GFN1-xTB (tight binding) run on Ga2PAs (space group P-4m2) finished: volume = 23 Å^3/atom
DFT (PBE) run on Sr₂TlAsI₂ (space group P6̄m2) finished: volume = 39 Å^3/atom
DFT (PBE) run on LuTiTeO6 (space group P312) finished: volume = 13 Å^3/atom
GFN1-xTB (tight binding) run on 2H-SiGe finished: volume = 23 Å^3/atom
PBE+U run on GdCrO3 (space group Pnma) finished: volume = 12 Å^3/atom; vs experimental value: volume = 11.13 Å³/atom (diffraction)
rev-vdW-DF2 run on GeBi₃SbTe₇ (space group P3m1) finished: volume = 33 Å^3/atom
MACE-MPA-0+D3(BJ) (machine-learned potential) run on PbTiO₂S (space group P4/mmm) finished: volume = 15 Å^3/atom
DFT (PBE) run on BaTiO3 (space group Amm2), -0.8% biaxial strain in the (001) plane finished: volume = 14 Å^3/atom; vs experimental value: unstrained BaTiO3 (Amm2): volume = 12.87 Å³/atom (diffraction)
PBE+D3(BJ) run on CdSn2ZnO4 (space group Pmm2) finished: volume = 17 Å^3/atom
DFT (PBE) run on TaNbSb2 (space group Imm2) finished: volume = 21 Å^3/atom
r2SCAN meta-GGA run on wurtzite BP finished: volume = 12 Å^3/atom; vs experimental value: BP (F-43m): volume = 11.77 Å³/atom (diffraction)
r²SCAN+rVV10 run on Ga₃B₃N₅As (space group P3m1), ε_biax = +1.5% in the (0001) plane finished: volume = 10 Å^3/atom
r2SCAN meta-GGA run on elpasolite Cs₂LiLaCl₆ (space group Fm3̄m) finished: volume = 31 Å^3/atom
rev-vdW-DF2 run on Pb₄C₃Ge (space group P3m1) finished: volume = 22 Å^3/atom
PET-OMat-S (machine-learned potential) run on Pt₃NiSi₄ (space group Pm), ε_biax = +1% in the (001) plane finished: volume = 15 Å^3/atom
GFN1-xTB (tight binding) run on SnSi2Ge3 (space group P3m1), -1% uniaxial strain along [0001] finished: volume = 24 Å^3/atom
PET-MAD-S 1.6 (machine-learned potential) run on TaSnS₂ (space group P6₃/mmc) finished: volume = 21 Å^3/atom; vs experimental value: volume = 20.49 Å³/atom (diffraction)
PET-OMAD-S (machine-learned potential) run on Ca₂Mg₄PBi₃ (space group P3m1) finished: volume = 27 Å^3/atom
DFT (PBEsol) run on ZrMoN₂ (space group P6̄m2), ε_biax = +0.75% in the (0001) plane finished: volume = 11 Å^3/atom
PET-OMat-S (machine-learned potential) run on Sr₂HfZrN₄ (space group C2/m), +4.5% uniaxial deformation along [100] finished: volume = 15 Å^3/atom
DFT (PBEsol) run on Y₃Cu₂ (space group P6₃/m), ε_biax = +3% in the (112̄0) plane finished: volume = 24 Å^3/atom
DFT (PBEsol) run on Hf₄N₃ (space group I4/mmm) finished: volume = 13 Å^3/atom
DFT (PBEsol) run on Ge₃Si (space group P6̄m2), -2% uniaxial deformation along [0001] finished: volume = 22 Å^3/atom
MACE-MPA-0+D3(BJ) (machine-learned potential) run on ScNbO₄ (space group P4̄m2) finished: volume = 11 Å^3/atom